- BeH2 (Ibam): r2SCAN formation energy from the elements 0.0 eV/atom [measured: BeH2 (phase not stated): formation enthalpy = -4.6 kcal/mol (298.15 K)]
- LuTaV$_2$O$_6$ (No. 146): r2SCAN+U maximum local moment m$_{max}$ 2.16 μ_B, magnetic polarization J 0.00 T, energetic preference for ferromagnetism over the lowest-lying alternative ordering -32 meV per magnetic atom
- strontium metaborate (SrB$_2$O$_4$) (No. 56): r2SCAN0, of the electrons alone, at long wavelengths refr. index 1.610, birefringence magnitude 0.087 [measured: SrB2O4 (Pbcn): refractive index = 1.66 (powder, at 589 nm, greatest principal value, grain immersion)]
- Ti$_3$B$_2$C$_2$ (No. 166): r2SCAN electrical resistivity of a square nanowire 8 nm wide at 300 K (r2SCAN) 37.7 μΩ cm
- ScCoB$_4$ (No. 55): r2SCAN crystal density 4.76 g/cm³, energy relative to the most stable decomposition products -39 meV/atom, cohesion energy 6.24 eV/atom, density of states at the Fermi energy 0.31 per eV per atom
- Ba$_2$LaGaTeSe$_4$ (No. 46): SCAN magnetic moment per atom 0.0 Bohr magnetons per atom
- C36 TaZn$_2$: the bands' velocities (r2SCAN, with PBEsol's spin-orbit correction) Drude plasma frequency calculated with r2SCAN 2.74 eV
- ErCoSi (No. 62): r2SCAN (remark: 4f moments left out) maximum local moment m$_{max}$ 0.96 μ_B, magnetic polarization J 0.00 T, absolute value of the spin polarization at E$_F$ 0.00 %, energetic preference for ferromagnetism over the lowest-lying alternative ordering -27 meV per magnetic atom
- ordered CuSe$_{0.5}$S$_{0.5}$ (No. 129): r2SCAN, from the optical spectrum intraband plasma energy ħω_p 4.19 eV
- LiTaO$_2$ (No. 194): HSE06 calculated direct gap E$_g$^dir 2.72 eV, calculated band gap in the presence of spin-orbit coupling 2.48 eV, crystal density 9.66 g/cm³, energy relative to the most stable decomposition products -30 meV/atom
- 2H-copper(I) gallium oxide: r2SCAN+U formation energy from the elements -1.6 eV/atom
- HfTa$_3$O$_6$ (No. 148): r2SCAN crystal density 9.77 g/cm³, energy relative to the most stable decomposition products 2 meV/atom, cohesion energy 7.61 eV/atom